Simulation summary

| Compound | Space group | Case | Functional | Remark | Volume [Å³ per atom] | measured |
|---|---|---|---|---|---|---|
| WC-type MoN | P-6m2 | - | DFT-PBE | - | 10.2 | MoN (P63mc): volume 10.01 Å³/atom (diffraction) |
| WO3 | Pm-3m | - | DFT-PBEsol | - | 13.8 | WO3 (P21/c): volume 13.24 Å³/atom (diffraction) |
| FeCoPt2 intermetallic | #119 | - | DFT-PBE | - | 13.7 | - |
| CaSnGe2 | P4/mmm | - | AM05 | - | 22.0 | - |
| PtNi3 intermetallic | #10 | - | MEAM (force field) | doubtful: it relaxed to a cell whose proportions differ from the given one's by over 8% | 12.4 | - |
| layered hexagonal AlN | - | - | PET-OMat-S (machine-learned potential) | - | 9.9 | AlN (P63mc): volume 10.43 Å³/atom (diffraction) |
| cesium sulfide (Cs2S3) | #36 | +2% (010) biaxial strain | DFT (LDA) | - | 31.1 | unstrained Cs2S3 (Cmc21): volume 34.21 Å³/atom (diffraction) |
| MoO9TeW | #156 | - | PET-OMat-S (machine-learned potential) | - | 14.0 | - |
| calcium strontium titanium oxide (Ca2SrTi3O9) | #65 | at 4 GPa | DFT (r2SCAN) | - | 11.4 | - |
| PtSn4-type IrSn4 | - | - | PET-OMat-S (machine-learned potential) | - | 23.7 | IrSn4 (I41/acd): volume 22.66 Å³/atom (diffraction) |
| Bi5SbSe2Te7 | #156 | - | rVV10 | - | 34.3 | - |
| cadmium beryllium fluoride (CdBe3F8) | #12 | - | DFT-PBEsol | - | 9.2 | - |
| Al3AsSb2 | #119 | - | rSCAN | - | 27.2 | - |
| tin tungsten oxide (SnWO5) | #107 | at 6 GPa | DFT (r2SCAN) | - | 17.6 | - |
| MnFe2Ni3 intermetallic | #123 | -0.8% (001) biaxial strain | DFT (LDA) | - | 10.1 | - |
| InGa2N3 | P3m1 | - | GFN1-xTB (tight binding) | - | 14.2 | - |
| Co4CdB4Pb | Cmmm | - | PET-OMat-S (machine-learned potential) | - | 11.2 | - |
| L12 Fe3Ni | - | uniaxially strained by +1% along [001] | EAM (force field) | - | 10.6 | - |
| ZrTi2Nb2N5 | R3m | - | PET-MAD-S 1.6 (machine-learned potential) | - | 10.6 | - |
| B2SiV5 | #140 | - | AM05 | - | 10.9 | volume 11.38 Å³/atom (diffraction) |
| B2 MgAg | Pm-3m | at 16 GPa | EAM (force field) | - | 16.9 | MgAg (Pm-3m) at ambient pressure: volume 16.85 Å³/atom (diffraction) |
| NaSn3 intermetallic | #221 | uniaxially strained by -1.2% along [001] | MACE-MPA-0 (machine-learned potential) | - | 26.5 | - |
| Au | #12 | - | DFT (LDA) | doubtful | 16.6 | Au (Fm-3m): volume 16.88 Å³/atom (293 K, diffraction) |
| ordered CdS0.5Te0.5 | #160 | uniaxially strained by +1% along [1-100] | DFT-PBE | - | 31.5 | - |
| Ni2CuSn intermetallic | #216 | - | r²SCAN+rVV10 | - | 12.9 | Ni2CuSn (Fm-3m): volume 13.05 Å³/atom (diffraction) |
| hcp Ta | - | - | DFT-PBE | - | 18.7 | Ta (P-421m): volume 18.41 Å³/atom (diffraction) |
| Zr3Co8Al | R3m | - | CHGNet 0.3.0 (machine-learned potential) | - | 13.4 | - |
| C | #227 | -2% (001) biaxial strain | CHGNet 0.3.0 (machine-learned potential) | - | 5.6 | unstrained C (Fd-3m): volume 5.67 Å³/atom (313 K, diffraction) |
| ordered Ga0.5Al0.5P | #156 | - | DFT-PBEsol | - | 20.3 | - |
| Fe2PtNi | Pmmm | -1.6% biaxial strain in the (010) plane | EAM (force field) | - | 11.7 | - |
| wurtzite InSb | - | uniaxially strained by +3.6% along [11-20] | revPBE | - | 38.4 | unstrained InSb (F-43m): volume 33.85 Å³/atom (diffraction) |
| CNZr2 | #74 | - | DFT-PBEsol | - | 12.3 | - |